Calculated properties

Task: estimate the DFT-r2SCAN result for monoclinic Co2RbO4 [#11].
Answer: computed band gap 0.00 eV

Task: estimate the DFT-HSE06 result for orthorhombic HfNa2Cs2Te4 [#21].
Answer: computed band gap 2.72 eV

Task: estimate the DFT-HSE06 result for rhombohedral SnGeTe2 [#160].
Answer: computed band gap 0.57 eV

Task: estimate the DFT-HSE06 result for trigonal HfSeS [#156].
Answer: computed band gap 1.47 eV

Task: estimate the r2SCAN+rVV10 result for monoclinic Nb2SiTe4 [#14].
Answer: computed band gap 0.16 eV
Experiment gives it a band gap of 0.39 eV (monoclinic layered, 77 K, scanning tunnelling spectroscopy).

Q: What does optB86b-vdW give for PdSeS [P21]?
A: The computed band gap is 0.42 eV.
When PdSeS (PdS2 type) is measured, the band gap is 0.65 eV.

Task: estimate the r2SCAN+U result for tetragonal VCs2F4 [#139].
Answer: computed band gap 2.90 eV

Task: estimate the DFT-r2SCAN result for cubic Ni4FeLu [#216].
Answer: computed band gap 0.00 eV